Computed values

MnIr (P4/mmm) by PBEsol (remark: doubtful) -> largest local spin magnetic moment μ_spin 1.052 Bohr magnetons
SnHg₃Se₂Te₂ (Pmmm) by LDA -> electronic density of states near the Fermi level (within about 0.2 eV) 0.325 states/eV per atom
In3GaO6 (R3), -0.75% biaxial strain in the (0001) plane by RPBE (remark: doubtful) -> directional harmonic mean hole mass ⟨1/m_h*⟩⁻¹ 1.605 m₀
Ge₄SSe₃ (Pmm2) by LDA (remark: doubtful: it includes the strain energy of another functional's geometry) -> formation enthalpy -0.22 eV atom⁻¹
FePt (Pm-3m), same cell size and shape as CoFe by PBEsol -> net spin moment 1.19 μ_B/atom [experimental value: unstrained FePt (P4/mmm): saturation moment per atom = 1.7 μB (magnetization)]
D022 Al₃V (I4/mmm), biaxially strained by +3.6% in the (001) plane by PET-MAD-S 1.6 (machine-learned potential) -> lowest optical-branch frequency at the BZ center (negative for an imaginary mode) 244.1 cm^-1
Mn₃Hg₂O₅ (I4/mmm) by PBEsol (remark: doubtful) -> largest local spin magnetic moment μ_spin 4.038 Bohr magnetons
GaIn₄P₄As (Cm), biaxially strained by +1% in the (001) plane by PBE -> directional harmonic mean hole mass ⟨1/m_h*⟩⁻¹ 0.104 m₀
Sn3Ge3N8 (R-3m), +0.75% biaxial strain in the (0001) plane by PBE+D3(BJ) -> electron band mass 0.12 m₀
In₃Ru (P4₂/mnm), uniaxial [110] strain of +1.5% by PBE -> mean lateral strain ε_lat -0.447 %
HfBa₂S₄ (I4/mmm), biaxially strained by +0.75% in the (100) plane by PBE -> elastic strain energy 1.260 meV/atom, average of the two in-plane principal stresses (tension taken as positive) 0.952 GPa
Cu₂CeGe₂ (I4/mmm) by r2SCAN -> net spin moment 0.18 μ_B/atom
Ge₂SSe (Amm2) by rVV10 -> ρ_calc 4.638 g/cm³, mean nearest-neighbour distance 2.478 Å, lattice parameter a 4.045 Å, b-axis lattice constant 4.017 Å, unit-cell edge length c 11.29 Å, average distance from the Ge site to its 5 nearest neighbors 2.777 Å
ReMoSe₄ (P-6m2) by vdW-DF -> calculated electronic band gap 0.00 eV
Al₃GaN₄ (Pm) by PBEsol -> static k value 9.1
Sn₂SrPbO₆ (Pmm2) by MACE-MPA-0+D3(BJ) (machine-learned potential) -> B_0 128 GPa
HfZrS2Se2 (P1), P1 order with 50% unlike pairs by GLLB-SC -> calculated electronic band gap 3.24 eV
Zr3GeSSe7, sheet by PW91 (remark: doubtful) -> conduction band minimum below the vacuum level 5.79 eV
Bi₃SbTe₆, freestanding sheet by LDA -> conduction band minimum below the vacuum level 4.59 eV
TiZrS₄ (P4/nbm), Pban starting model by PBE0 -> calculated electronic band gap 1.86 eV
AlInN2 (Cm), +0.75% biaxial strain in the (001) plane by LDA -> electron band mass 0.17 m₀
In₄P₃As (R3m), biaxially strained by -1% in the (0001) plane by PBE+D3(BJ) -> elastic strain energy 2.167 meV/atom, average of the two in-plane principal stresses (tension taken as positive) -1.329 GPa
Hf₂Se₃S, freestanding sheet, uniaxial Δa/a_0 = +1.6% at fixed transverse dimensions, with a the shortest lattice vector by revTPSS -> directional harmonic mean hole mass ⟨1/m_h*⟩⁻¹ 0.199 m₀
Ni₃PtSi₄ (Pm), biaxially strained by +1% in the (001) plane by GFN1-xTB (tight binding) (remark: doubtful: it relaxed to a cell whose proportions differ from the given one's by over 8%) -> atomic volume 14.7 Å³/atom